Within GW (G₀W₀@LDA), orthorhombic TiBaO3 is found to have a computed smallest direct gap of 4.646 eV. In experiments on TiBaO3 (P4mm), the smallest direct gap is 3.05 eV (298 K, optical absorption).
Within HSE06@PBE, a sheet of WMo3S8 is found to have a computed smallest direct gap of 2.216 eV.
ordered ZnSe0.5Te0.5 (P3m1) (+3% biaxial strain in the (0001) plane) was studied in HSE06@PBE, where its computed smallest direct gap equals 1.311 eV. When unstrained ZnSe0.5Te0.5 (alloy, F-43m) is measured, the band gap is 2.12 eV.
Within HSE06@PBE, SnO2 (Pccn) is found to have a computed smallest direct gap of 2.231 eV. In experiments on SnO2 (tetragonal, P42/mnm), the band gap is 3.6 eV.
LuGaO3 (P63/mmc) (+1.5% shear strain between [0001] and [11-20]) was studied in HSE06@PBE, where its computed smallest direct gap equals 4.272 eV.
Within r2SCAN+rVV10, LiBGeO4 (I-4) is found to have a computed smallest direct gap of 5.486 eV.
B3N2P (P-6m2) was studied in LDA (remark: doubtful: the gap is so narrow that the bands may be crossed or inverted), where its computed smallest direct gap equals 0.051 eV.
Within r2SCAN, PtPdS2 (Pmm2) is found to have a computed smallest direct gap of 0.256 eV.
Within PBE+D3(BJ), Bi2SnSb2Te7 (P-3m1) (at 0.5 GPa) (remark: doubtful: the gap is so narrow that the bands may be crossed or inverted) is found to have a computed smallest direct gap of 0.109 eV.
ordered ScIn0.5Ga0.5Se3 (R3) (+3% biaxial strain in the (0001) plane) was studied in GW (G₀W₀@PBE), where its computed smallest direct gap equals 1.272 eV.
A two-dimensional crystal of ScSbSeTe2 (+1% biaxial strain in its plane) was studied in HSE06, where its computed smallest direct gap equals 1.581 eV.
Within SCAN, AgInS2 (R-3m) (on the lattice of AgBiS2) is found to have a computed smallest direct gap of 0.429 eV. When unstrained AgInS2 (chalcopyrite, I-42d) is measured, the band gap is 1.9 eV (direct, at unspecified low temperature, electroreflectance).
Within HSE06, Zr2BaPbO6 (P4/mmm) (+2% uniaxial strain along [100]) is found to have a computed smallest direct gap of 4.718 eV.
Within r2SCAN, Pt3ZnO6 (Cmmm) (+1% uniaxial strain along [100]) is found to have a computed smallest direct gap of 0.461 eV.
A sheet of AlIn4GaTe3Se3 (-0.75% biaxial strain in its plane) was studied in HSE06@PBE, where its computed smallest direct gap equals 2.429 eV.
Within HSE06@PBE, AlBaBO3F2 (P-62c) (-1.5% uniaxial strain along [0001]) is found to have a computed smallest direct gap of 8.447 eV. When unstrained AlBaBO3F2 (P-62c) is measured, the optical gap is 7.52 eV (UV absorption edge).
KH2N (I-4) (at 2 GPa) was studied in PBEsol, where its computed smallest direct gap equals 1.936 eV.
Within optB88-vdW, ordered Ga0.5In1.5O3 (Pm) (+1% uniaxial strain along [100]) is found to have a computed smallest direct gap of 1.053 eV.
Within GW (G₀W₀@PBEsol), ordered In0.5Ga0.25Al0.25N (P3m1) is found to have a computed smallest direct gap of 1.061 eV.
Within HSE06@PBE, a sheet of SnS2 is found to have a computed smallest direct gap of 2.616 eV.
Within HSE06, RbHClF (Ima2) is found to have a computed smallest direct gap of 6.573 eV.
Within GW (G₀W₀@PBEsol), AlBN2 (P3m1) (-1.5% biaxial strain in the (0001) plane) is found to have a computed smallest direct gap of 6.362 eV.
Within HSE06@PBE, InBiS2 (P3m1) (at 1.5 GPa) is found to have a computed smallest direct gap of 1.883 eV.
TiSr2N2F2 (I4/mmm) was studied in PBE, where its computed smallest direct gap equals 0.477 eV.
Within B3LYP, ordered In0.75Ga0.25Te0.5Se0.5 (P3m1) (+3% biaxial strain in the (0001) plane, other dimensions held) (remark: doubtful: the step to a band edge, which was taken from another method's bands, may not hold here) is found to have a computed smallest direct gap of 0.263 eV.
Within HSE06@PBE, BaPbO2 (Pma2) (+3% uniaxial strain along [100]) is found to have a computed smallest direct gap of 2.392 eV.
CSi5N8 (I-4) (-0.5% uniaxial strain along [001]) was studied in HSE06@PBE, where its computed smallest direct gap equals 4.038 eV.
Within PBEsol, B-Ta2O5 (C2/c) (+1.2% biaxial strain in the (001) plane) is found to have a computed smallest direct gap of 3.185 eV. As measured, unstrained Ta2O5 (Amm2) has a band gap of 4.0 eV (powder, diffuse reflectance).
Li2La2Ti3O10 (I4/mmm) (at 16 GPa) was studied in HSE06, where its computed smallest direct gap equals 3.516 eV. As measured, Li2La2Ti3O10 (I4/mmm) at ambient pressure has a band gap of 3.64 eV (powder).
Within r2SCAN+rVV10, GaB5N4P2 (Amm2) (at 1 GPa) is found to have a computed smallest direct gap of 0.831 eV.
ordered Sn1.5Ge0.5SiN4 (Imm2) was studied in HSE06@PBE, where its computed smallest direct gap equals 2.054 eV.
LiHTa2O6 (R3) (at 5 GPa) was studied in PBE0@PBE, where its computed smallest direct gap equals 6.190 eV.